orthorhombic GeSe, isolated sheet, 1 layer
functional: r2SCAN meta-GGA
computed smallest direct gap: 1.291 eV
experimental value: GeSe (Pnma): smallest direct gap = 1.52 eV (nanostructure, 4 layers, diffuse reflectance)

ordered RuGe0.25Si0.75 [R3], substitutional Mn on the Ru site (Mn_Ru) (next to 1 Ge, 6 Ru and 6 Si), 6.25% Mn
functional: r2SCAN meta-GGA
remark: doubtful: the moment doesn't fit the electron count, so bands are partly filled on this k-mesh
total spin magnetic moment of the cell: 3.328 Bohr magnetons
largest single-site spin moment (m_max): 3.075 Bohr magnetons

SnGe [F-43m]
functional: PW91
mean density of states in a window of roughly ±0.4 eV centred on EF: 0.079 states/eV per atom

w-AlN, neutral Al vacancy (V_Al), 36-atom cell
functional: r²SCAN+D3(BJ)-ATM
total spin magnetic moment of the cell: 3 Bohr magnetons
largest single-site spin moment (m_max): 0.477 Bohr magnetons

orthorhombic GeS [Pnma], sheet, 1 layer
functional: rev-vdW-DF2
E_vac − E_CBM: 3.52 eV
experimental value: GeS (Pnma): electron affinity = 4.11 eV (photoemission ionisation energy minus band gap)

Ta3B4 [Immm], neutral Ta vacancy (7-fold site), 35-atom cell
functional: r2SCAN meta-GGA
avg. 1NN radial relaxation around the defect (+ outward, − inward): -0.034 Å
maximum displacement of a host atom from its unrelaxed position: 0.079 Å

C2SiW [Pmn2_1], (010) surface plane, 19.9 Å film
functional: r2SCAN meta-GGA
computed band gap: 0.00 eV

ordered Sn0.25Si0.75 [P3m1], (11-20) surface plane, 8.1 Å film, hydrogen-capped
functional: DFT (PBE)
E_vac − E_CBM: 3.27 eV

RuB2 [Pmmn], (100) surface, 7.1 Å film
functional: PW91
computed band gap: 0.00 eV
experimental value: bulk RuB2 (orthorhombic layered, puckered boron honeycomb, Pmmn): band gap = 0 eV (metallic, no gap)

HgZr3 [Pm-3n], neutral N at an interstitial site (N_i), 32-atom cell
functional: DFT (PBEsol)
mean density of states in a window of roughly ±0.4 eV centred on EF: 0.807 states/eV per atom

N3NbTaTi [Pmm2]
functional: DFT (PBEsol)
mean density of states in a window of roughly ±0.4 eV centred on EF: 0.433 states/eV per atom

Fe3Mo [Fm-3m]
functional: SevenNet-0 (machine-learned potential)
Hill shear modulus: 55.10 GPa
Hill-averaged Young's modulus: 151.4 GPa
Γ-point frequency of the computational cell's topmost phonon branch: 251.2 cm^-1
mixing energy relative to Mo and Fe in the Im-3m structure: -13.58 meV/atom
ν (Hill average): 0.374

rock-salt InN [Fm-3m], (001) surface, 9.4 Å film
functional: DFT (PBE)
electron work function: 4.28 eV

bixbyite O3Y2, neutral H at an interstitial site (H_i), 40-atom cell, Y-rich
functional: SevenNet-l3i5+D3(BJ) (machine-learned potential)
ΔEf: 1.13 eV

AlAsGaP [Pmm2], neutral Ga-on-As antisite (Ga_As), 32-atom cell, from the pure elements
functional: rSCAN
remark: doubtful: it includes the strain energy of another functional's geometry
ΔEf: 3.04 eV

ordered GaSb0.75P0.25 [P-43m]
functional: PET-OMat-S (machine-learned potential)
Γ-point frequency of the computational cell's topmost phonon branch: 289.2 cm^-1

rock-salt BaO
functional: SevenNet-l3i5 (machine-learned potential)
volume per atom: 22.1 Å³ per atom

AlB2N3 [Cm]
functional: DFT (PBE)
lattice parameter along the a axis: 5.832 Å
unit cell dimension b: 2.640 Å
c-axis lattice parameter: 7.060 Å

CuPt-ordered In0.5Ga0.5P [R3m], (11-20) surface plane, 8.1 Å film
functional: HSE06@PBE
computed band gap: 2.04 eV
experimental value: bulk In0.5Ga0.5P (CuPt-ordered, R3m): band gap = 1.85 eV (298 K, ordered alloy, smallest gap observed)

N3Sc2Y [C2/m], neutral Sc vacancy (V_Sc) (site 1 of 2), 24-atom cell
functional: DFT (PBEsol)
remark: doubtful: the moment doesn't fit the electron count, so bands are partly filled on this k-mesh
computed widest DOS gap near the Fermi level EF: 0.424 eV
computed electronic gap between occupied and empty levels: 0.000 eV

ordered Mo0.5W0.5Se2 [P-3m1], substitutional As on the Se site (As_Se) (site 2 of 4), 1 in 24
functional: PBE+D3(BJ)
lattice parameter along the a axis: 3.284 Å
c-axis lattice parameter: 25.29 Å
⟨d⟩ from the doped site to its 3 NNs: 2.540 Å
relative change in volume per atom: -0.576 %

ordered W0.5Mo0.5Sb [P-6m2], (11-20) surface plane, 5.4 Å film
functional: PET-OMat-S (machine-learned potential)
surface energy per unit area: 0.49 J m-2

Ca2O4Sn [Pbam], (010) surface plane, 9.7 Å film
functional: DFT (PBEsol)
E_vac − E_CBM: 2.47 eV

LiN3Si2 [Cmc2_1]
functional: r2SCAN meta-GGA
lattice parameter along the a axis: 9.203 Å
unit cell dimension b: 5.280 Å
c-axis lattice parameter: 4.775 Å
experimental value: a = 9.213, b = 5.298, c = 4.78 Å (293 K, powder XRD, on the paper's own axes)

hcp Rh [P63/mmc], (0001) surface, 19.5 Å film
functional: PET-OMat-S (machine-learned potential)
surface energy per unit area: 2.03 J m-2

Au2O3 [Fdd2], (010) surface plane, 9.6 Å film
functional: r2SCAN meta-GGA
E_vac − E_CBM: 6.31 eV

BiSb3Se3Te3 [Cm], substitutional S on the Te site (S_Te) (site 3 of 3), 1 in 9
functional: r²SCAN+D3(BJ)
computed widest DOS gap near the Fermi level EF: 0.426 eV
computed electronic gap between occupied and empty levels: 0.426 eV

Nb2O5 [C2/m]
functional: DFT-LDA
remark: doubtful: it relaxed to a cell whose proportions differ from the given one's by over 8%
volume per atom: 16.0 Å³ per atom
experimental value: Nb2O5 (C2/c): volume = 11.91 Å³/atom (diffraction)

hexagonal CdSe, (11-20) surface plane, 8.6 Å film
functional: r2SCAN meta-GGA
computed band gap: 1.98 eV
experimental value: bulk CdSe (α, P63mc): band gap = 1.74 eV (298 K)

CdHg3I2Br6 [Pmm2]
functional: PBE+D3(BJ)
ρ: 5.694 g cm⁻³
mean nearest-neighbour distance: 2.689 Å
lattice parameter along the a axis: 4.247 Å
unit cell dimension b: 8.457 Å
c-axis lattice parameter: 11.75 Å
mean nearest-neighbour (NN) distance of iodine for a coordination number of 2: 2.794 Å

CdMgO4Zn2 [Pm]
functional: DFT (PBEsol)
compression modulus: 126 GPa

BeO2Zn [P3m1], (11-20) surface plane, 7.4 Å film
functional: optB86b-vdW
ionization potential (IP): 6.21 eV